Simulation summary

Formula & Space group & Case & experiment & Theory & Result \\
\hline
Sr5La & P4/mmm & - & - & r2SCAN-L & V/N 51 A^3/atom \\
AgLiNaF$_{6}$ & P-31c & - & - & WC & theoretical energy band gap 0.0 eV \\
ZnPbTe$_{2}$ & C2/m & - & - & GGA-PBEsol & V/N 30 A^3/atom \\
Ru2AgSn4 & R-3m & - & - & OFR2 & V/N 21 A^3/atom \\
Zn$_{2}$Ag$_{2}$Sr$_{3}$P$_{4}$ & P-3m1 & - & - & PET-OMat-S (machine-learned potential) & G$_{Hill}$ 35.08 GPa; isotropic Young's modulus in the Voigt–Reuss–Hill (VRH) scheme 87.50 GPa; elastic modulus C$_{11}$ 119.8 GPa; elastic modulus C$_{12}$ 41.49 GPa; elastic modulus C$_{13}$ 28.95 GPa; elastic modulus C$_{33}$ 89.15 GPa \\
SrNaSbCl$_{6}$ & P312 & - & - & BLYP & V/N 31 A^3/atom \\
In$_{2}$Cu$_{3}$Co & Cm & - & - & r²SCAN & net magnetization 0.2 μB/atom \\
HfBaAs$_{2}$O$_{8}$ & P-3m1 & fixed BaHfP$_{2}$O$_{8}$ cell & - & HSE & theoretical minimum vertical band gap 6.393 eV; median of the optical transition energies 12.18 eV \\
MgTa$_{3}$N & Cmcm & - & - & GGA-PBEsol & theoretical energy band gap 0.0 eV \\
PdZr$_{2}$Si$_{2}$ & Immm & at 6 GPa & - & optB88-vdW & density of electronic states g(E) within roughly 0.2 eV on either side of the Fermi level 0.653 states/eV per atom \\
ZnLi$_{2}$Br$_{2}$I$_{2}$ & P1 & - & - & GGA-PBEsol & electron band mass 0.36 mₑ \\
ordered InAs$_{0.375}$Sb$_{0.625}$ & C222 & -1.6% [100] uniaxial strain & - & r²SCAN & density of electronic states g(E) within roughly 0.4 eV on either side of the Fermi level 0.401 states/eV per atom; uniaxial tensile stress (negative in compression) -1.097 GPa \\
ordered PbS$_{0.5}$Te$_{0.5}$ & R-3m & - & - & r²SCAN & theoretical density 7.808 g/cc; average nearest-neighbor distance 3.076 Å; lattice constant a 4.423 Å; length of lattice vector c 21.62 Å; shortest interatomic distance involving Pb 3.023 Å \\
niobium dioxide & - & 2D sheet & - & GGA-PBEsol & average nearest-neighbor distance 2.061 Å; vertical height h between the lowest and highest atoms 2.187 Å; lattice constant a 3.027 Å; mean distance between the niobium site and the 6 closest atoms 2.061 Å \\
In3Al2N3P2 & Cm & - & - & HSE & theoretical energy band gap 0.5 eV \\
Ta8Ni3Pt & Ibam & - & - & GGA-PBEsol & density of electronic states g(E) within roughly 0.4 eV on either side of the Fermi level 0.860 states/eV per atom; energy relative to the ordered P422 structure -2.501 meV per atom \\
AlIn$_{2}$As$_{3}$ & I4/mmm & - & - & MACE-MPA-0 (machine-learned potential) & V/N 22 A^3/atom \\
Bi$_{3}$Se$_{3}$O$_{2}$ & I4/mmm & - & - & HSE06+D3(BJ) & theoretical energy band gap 0.9 eV \\
nickel indium sulfide & I-4 & - & - & HSE & net magnetization 0.3 μB/atom \\
Pd$_{6}$FeMg & P4/mmm & biaxial ε$_{∥}$ = +2%, (001) plane & - & HSE & density of electronic states g(E) within roughly 0.2 eV on either side of the Fermi level 0.406 states/eV per atom; DOS spin polarization near E$_{F}$ -42.68 %; largest atomic spin magnetic moment 3.691 Bohr magnetons \\
C$_{38}$H$_{40}$Cl$_{6}$N$_{6}$O$_{2}$S$_{2}$ & P-1 & - & - & AM05 & hole conductivity effective mass (directional harmonic mean) 1.007 mₑ \\
gallium niobate & P2/c & - & - & TPSS & electron band mass 1.05 mₑ \\
CrCa$_{2}$P$_{3}$ & P-1 & (001) in-plane biaxial strain of -3%, no out-of-plane cell relaxation & - & r²SCAN & theoretical energy band gap 0.0 eV \\
MgZn4S3Se2 & Imm2 & - & - & HSEsol+SOC & theoretical minimum vertical band gap 2.738 eV \\
Cu3Al2InSe6 & C2 & - & - & r2SCAN+D3(BJ) & V/N 22 A^3/atom \\
ordered Cd$_{0.5}$Zn$_{0.5}$Te & R3m & biaxial ε$_{∥}$ = -1%, (0001) plane & - & GGA-PBEsol & frequency of the lowest Γ-point optical mode (negative values denote imaginary frequencies) 33.26 cm-1 \\
PtAu5 & P-62m & -2% uniaxial strain along [1-100] & - & r²SCAN & theoretical energy band gap 0.0 eV \\
Ca$_{3}$SeTe$_{2}$ & P-3m1 & fixed Ca$_{3}$STe$_{2}$ cell & - & r²SCAN & theoretical minimum vertical band gap 2.835 eV \\
strontium titanate & R3c & - & SrTiO3 (cubic, Pm-3m): refractive index 2.41 (298 K) & HSE06+BSE & exciton binding energy (lowest direct state) 0.470 eV; index of refraction n at a wavelength of 589 nm accounting for electron-hole attraction 2.491 \\
Au9InSn2 & P4/mmm & - & - & GGA-PBEsol & ΔE$_{f}$ -0.1 eV/atom \\
ordered Mg$_{0.25}$Hg$_{0.75}$S$_{0.625}$Se$_{0.375}$ & P3m1 & biaxial ε$_{∥}$ = +1.2%, (11-20) plane & - & r²SCAN & lattice constant a 4.249 Å; length of lattice vector c 27.77 Å; theoretical density 6.390 g/cc; average nearest-neighbor distance 2.558 Å; minimum first-shell coordination distance d$_{min}$ of Se 2.569 Å; distance from selenium to the furthest atom in its first coordination sphere 2.687 Å \\
C$_{4}$H$_{12}$Ag$_{2}$N$_{4}$O$_{8}$Pt & P2$_{1}$/c & - & volume 10.39 Å³/atom (120 K, diffraction) & rVV10 & V/N 10 A^3/atom \\